Simulation summary

According to TPSS, WRu3O8 (space group Pmmm, #47) (+1% (001) biaxial strain) has a calculated band gap of 0.00 eV.
In experiments on CsPbBr1.5Cl1.5 (alloy, Pnma) at ambient pressure, the band gap is 2.6 eV (diffuse reflectance). At the PBE+D3 level, Cs2Pb2Cl3Br3 (space group P-4m2) (at 2 GPa) shows a calculated band gap of 1.22 eV.
At the r2SCAN+rVV10 level, Sn2GeSiO8 (space group Pm, #6) shows a reciprocal of the direction-averaged inverse hole effective mass of 1.600 m₀.
At the DFT (PBE) level, Cu6InAuS4 (space group R-3, #148) (remark: doubtful: it includes the strain energy of another functional's geometry) shows a ΔEf of 0.09 eV per atom.
According to rev-vdW-DF2, Si6C5Ge (space group P3m1, #156) has a ΔEf of -0.07 eV per atom.
In experiments on BaZrO3 (Pm-3m), the band gap is 5.3 eV (cubic perovskite). At the GW (G₀W₀@PBE) level, cubic barium zirconate (starting from the Pm-3m structure) shows a calculated band gap of 4.51 eV.
According to PET-OMat-S (machine-learned potential), CoPt (space group Pm-3m) (at 4 GPa) has an enthalpy difference with respect to the P-6m2 structure of 104.4 meV/atom.
At the DFT (PBEsol) level, Ti3TaAl8 (space group Imm2) (+2% biaxial strain in the (010) plane, other dimensions held) shows a mean density of states in a window of roughly ±0.4 eV centred on EF of 0.495 states/eV per atom, a total energy per atom referenced to zero strain of 10.45 meV/atom and a direction-averaged in-plane stress σip (positive for tension) of 5.280 GPa.